{"formula": "CsZnP", "sg": "P4/nmm", "xc": "r2SCAN meta-GGA", "optical dielectric constant calculated with r2SCAN": 7.75}
{"formula": "CsLiMoO4", "sg": "I-4", "xc": "r2SCAN meta-GGA", "optical dielectric constant calculated with r2SCAN": 2.58, "experiment": "CsLiMoO4 (F-43m): electronic permittivity = 2.47 (from refractive indices by prism coupling, on a single crystal)"}
{"formula": "ordered Ge0.25Si0.75O2", "sg": "C2, no. 5", "xc": "r2SCAN meta-GGA", "optical dielectric constant calculated with r2SCAN": 2.33}
{"formula": "BiKO2", "sg": "C2/c, no. 15", "xc": "r2SCAN meta-GGA", "optical dielectric constant calculated with r2SCAN": 4.12}